Simulation summary

PBEsol predicts that Ca₄SbAsBr₂ (I4̄m2) has an elastic constant C33 of 37.32 GPa, an elastic constant C44 of 16.33 GPa, a Poisson's ratio (Hill average) of 0.238, a longitudinal speed of sound in a polycrystal of 3.999 km/s, a transverse speed of sound in a polycrystal of 2.345 km/s and an elastic Debye temperature of 252.8 K.
r²SCAN predicts that BaAgSeF (P4/nmm) has a hole mass (harmonic mean over directions) of 0.719 m_e, a shear modulus (Hill average) of 24.45 GPa, a Young's modulus (Hill average) of 63.65 GPa, an elastic constant C11 of 99.18 GPa and an elastic constant C12 of 29.30 GPa.
PBEsol gives EuCa₂Sn₄ (Immm) a density of states within about 0.2 eV of the Fermi level of 0.651 states/eV per atom, a spin polarisation near the Fermi level of 30.47 %, a shear modulus (Hill average) of 18.05 GPa, a Young's modulus (Hill average) of 47.01 GPa, a largest spin moment on one atom of 6.904 μB and a Poisson's ratio (Hill average) of 0.302.
PBEsol gives manganese monoboride (Cmcm) (ε_biax = +2% in the (001) plane) a lattice constant a of 2.971 Å, a lattice constant b of 7.682 Å, a lattice constant c of 2.896 Å, a density of 6.608 g/cm³, a mean distance to the nearest neighbour of 1.973 Å and a shortest distance from B to its first shell of neighbours of 1.796 Å. Experimentally, MnB (Cmcm) has a = 3.01, b = 7.639, c = 2.942 Å (single crystal, single-crystal X-ray diffraction, on the paper's own axes). Experimentally, unstrained MnB (orthorhombic, Pnma) has a density of 6.45 g/cm³ (298 K).
SOGGA predicts that Ni₈As₂P (C2/m) (ε_biax = -1.6% in the (001) plane) has a density of states within about 0.4 eV of the Fermi level of 0.569 states/eV per atom.
PBEsol+U gives AlVNb₂O₈ (Cm) (ferromagnetic) a largest spin moment on one atom of 1.451 μB.
PBEsol+DMFT predicts that TiVSn₂S₈ (P2/m) (biaxially strained by +2% in the (001) plane, cell otherwise fixed) has a largest lasting moment of a d shell in the paramagnet of 0.909 μB, a largest instantaneous moment of a d shell of 1.870 μB and a mass enhancement of the quasiparticles of 1.778.
HSE06+D3 gives InAlSe₃ (Cmc2₁) a volume of 25.9 Å³ per atom.
PBEsol gives BFO (R3m) (remark: doubtful) a formation energy of -1.24 eV per atom.
PBEsol gives Au₆In₂Sb (C2/m) a theoretical band gap of 0.00 eV.
HSE06+D3(BJ) predicts that C₁₄H₁₆Cl₂N₂O₆ (P1̄) (ε_biax = -1.2% in the (100) plane) has a theoretical band gap of 2.49 eV.
BEEF-vdW gives InGa₆N₄Sb₃ (Cm) (remark: doubtful: it includes the strain energy of another functional's geometry) a formation energy of 0.06 eV per atom.